formula & symmetry & method & result & lab value \\
\hline
Mg2IrAu & I4/mmm, #139 & r²SCAN & Ir 5d orbital occupancy per atom 8.7; centre of gravity of the occupied Ir 5d states with respect to the Fermi energy -2.03 eV; Au 5d orbital occupancy per atom 9.8; centre of gravity of the occupied Au 5d states with respect to the Fermi energy -5.29 eV & - \\
AsSBr & P21/c, #14 & r²SCAN+rVV10 & electron effective mass mn* (density of states) 0.83 m0; effective density of states at the conduction band edge at 300 K 1.9e+19 cm⁻³; gap to the next-higher conduction band 0.05 eV; hole effective mass 2.4 m0; density of states effective mass of holes 3.5 m0; hole effective density of states (Nv) at 300 K 1.6e+20 cm⁻³ & - \\
K2Ge3Te5 & C2/m, #12 & r²SCAN+rVV10 & occupied Te 5s band center relative to the valence band maximum -10.89 eV; Te 5p orbital occupancy per atom 4.4; occupied Te 5p band center relative to the valence band maximum -2.30 eV & - \\
Na3H2F & C2/c, #15 & r²SCAN & computed Eg 4.64 eV & - \\
C4H20B6N2O14 & P-1, #2 & r²SCAN+rVV10 & volume 8.0 A^3/atom & volume 8.29 Å³/atom (120 K, diffraction) \\
Ni9Ga2Te & P4/mmm, #123 & r²SCAN & ρ × λ (worst axis) 55.6 ×10⁻¹⁶ Ω m²; spin polarization of the current 59 % & - \\
TiO2(B) & - & r²SCAN & effective hole mass along a direction tilted 4° from the normal to the a–b plane 3.5 m0; effective mass of holes in the b direction 6.1 m0; hole effective mass at 4° from the a axis 13 m0 & TiO2 (anatase, I41/amd): hole mass 0.8 m_e \\
AcGeMoO6 & P312 & r²SCAN+U & mean net atomic charge of Ac from Bader analysis 2.43 e; mean net atomic charge of Ge from Bader analysis 2.53 e; mean net atomic charge of Mo from Bader analysis 2.66 e; mean net atomic charge of O from Bader analysis -1.27 e & - \\
In3Sb2 & P-3m1 & r²SCAN+rVV10 & mean net atomic charge of In from Bader analysis 0.39 e; mean net atomic charge of Sb from Bader analysis -0.58 e & - \\
Ba2Ag3AuZn4 & P-4m2, #115 & r²SCAN & NN Ag–Zn separation 2.66 Å; NN Au–Zn separation 2.66 Å; NN Ba–Ag separation 3.45 Å & - \\
CdMnGa4S8 & P-4 & r²SCAN & mean net atomic charge of Cd from Bader analysis 0.94 e; mean net atomic charge of Mn from Bader analysis 1.25 e; mean net atomic charge of Ga from Bader analysis 1.32 e; mean net atomic charge of S from Bader analysis -0.93 e & - \\
UAu2Sn & I4/mmm, #139 & r²SCAN & DOS(EF) 0.42 per eV per atom & - \\
YBi(PO4)2 & I-4m2, #119 & r²SCAN & NN P–O separation 1.54 Å; NN Y–O separation 2.35 Å; NN Bi–O separation 2.38 Å & - \\
CsBaSbSe4 & P21/m & r²SCAN+rVV10 & average Bader volume of Cs 39.4 Å^3; average Bader volume of Ba 28.1 Å^3; average Bader volume of Sb 21.5 Å^3; average Bader volume of Se 40.6 Å^3 & - \\
C16H28Cl2N4PdS2 & P-1, #2 & r²SCAN+rVV10 & C24 1.3 GPa; C25 -0.7 GPa; C26 1.0 GPa; C34 -2.0 GPa; C35 -0.3 GPa; C36 0.9 GPa & - \\
Ni2Pt6Au & C2/m, #12 & r²SCAN & magnetization M 0.00 μ_B/atom & - \\
Ba2Bi & P4/nmm, #129 & r²SCAN+rVV10 & NN Ba–Bi separation 3.60 Å; smallest barium–barium separation d_min 3.69 Å & - \\
La4SbSe3 & Cmmm & r²SCAN+rVV10 & DOS(EF) 0.49 per eV per atom & - \\
ScCoH3 & Cmcm, #63 & r²SCAN & Néel point 287 K; mean-field transition temperature TMF 616 K; paramagnetic Curie–Weiss temperature -639 K; energy width of the spin-wave spectrum 482 meV; maximum magnon velocity 230 km s⁻¹ & - \\
Tutton salt Cs2Ni(SO4)2·6H2O & - & r²SCAN+U & C11 42.6 GPa; C12 20.4 GPa; C13 25.6 GPa; C22 48.5 GPa; C23 15.3 GPa; C33 44.3 GPa & - \\
Sr2Pt4Sn3Ge & P-4m2, #115 & r²SCAN & ρ × λ (worst axis) 56.2 ×10⁻¹⁶ Ω m² & - \\
Ag6Zn7 & R-3m & r²SCAN & unscreened Drude plasma frequency ħω_p 5.26 eV; minimum unscreened plasma energy over polarizations 4.52 eV; first (lowest) plasmon energy 8.99 eV; plasmonic quality factor −ε1/ε2 at 633 nm 0.60; opaque-surface solar absorptance α_sol 29 %; VLT (10 nm film) 16 % & - \\
Ta2Mn3Si & P63/mmc, #194 & r²SCAN & avg. Im ε_inter for λ from 800 to 2500 nm 52 & - \\
CaPd4Si2 & P42/mnm, #136 & r²SCAN & reflectance at 450 nm 54 %; reflectance at 550 nm 58 %; reflectance at 633 nm 65 %; reflectance at 650 nm 65 % & - \\